At the DFT-PBE level, TiNbRu2 (space group Pmma, #51) ((001) plane strained biaxially by -2%) shows a longest Ru–X distance (X = first-shell neighbor) of 3.084 Å and a strain perpendicular to the (001) plane of 2.099 %.
At the DFT-PBE level, Ag6InPb (space group P4/mmm) shows a density of states within about 0.2 eV of the Fermi energy of 0.289 states/eV per atom.
At the DFT-PBEsol level, MgCdZn2O4 (space group Amm2, #38) (+1.6% strain along [010], no Poisson relaxation) shows a mean nearest-neighbor separation of 1.997 Å, a min. Cd–1NN distance of 2.129 Å and a longest Cd–X distance (X = first-shell neighbor) of 2.231 Å.
According to DFT (LDA), SnGe3HfSiN8 (space group Pm, #6) (remark: doubtful: the differences between the cells may be largely numerical noise or rounding) has an effective mass of electrons of 0.28 mₑ.
According to rVV10, trigonal GST ((0001) plane strained biaxially by -0.8%) has a lowest q = 0 optical phonon frequency ν_opt (minus sign if imaginary) of -49.67 cm-1.
According to DFT-PBE, LuYO3 (space group P3m1, #156) (+2% equibiaxial strain in (0001), other strain components zero) has a total energy per atom referenced to zero strain of 12.21 meV atom⁻¹ and an average in-plane stress (σxx + σyy)/2 (tensile > 0) of 7.026 GPa.
At the DFT (LDA) level, TaCrN2 (space group P4/mmm, #123) ((001) plane strained biaxially by +1.5%) shows a density of states within about 0.2 eV of the Fermi energy of 0.450 states/eV per atom, an average band velocity magnitude at EF of 6.143 10⁵ m/s, a near-EF spin polarization of -1.67 % and a largest on-site spin moment of 2.166 μ_B.
According to DFT-PBE, ZnSc2O4 spinel (remark: without LO-TO splitting) has an ω_max(Γ) of 603 cm-1.
At the rev-vdW-DF2 level, PbGe3Se4 (space group Pm, #6) ((001) plane strained biaxially by -1.5%) shows a calculated minimum direct energy gap of 0.705 eV.
According to DFT (LDA), ScSbS3 (space group C2/m, #12) has a heat of formation of -1.17 eV per atom.
At the B3LYP level, SnPbO3 (space group Amm2, #38) (constrained to the SnGeO3 lattice) shows a calculated band gap of 3.47 eV. Experiment gives unstrained SnPbO3 (Fd-3m) a band gap of 2.8 eV (powder, UV-vis diffuse reflectance).
At the DFT-PBE level, Pb2NbZrO6 (space group P4/mmm) shows a unit cell dimension a of 4.136 Å, a cell length c of 8.278 Å, a ρ_calc of 8.145 g/cc and a mean nearest-neighbor separation of 2.223 Å.
At the DFT-PBEsol level, rock-salt tin monophosphide shows an atomic volume of 21.0 Å³/atom.
At the HSE06@PBE level, a sheet of PbSO4 shows a calculated band gap of 5.34 eV.
At the rSCAN level, BaSrRu2O6 (space group Imm2, #44) shows an atomic volume of 12.6 Å³/atom.
At the PET-OMAD-S (machine-learned potential) level, V5B2Si (space group I4/mcm, #140) (uniaxial [110] strain of -2%) shows a total energy per atom referenced to zero strain of 5.313 meV atom⁻¹ and a uniaxial stress (+ tensile, − compressive) of -7.868 GPa.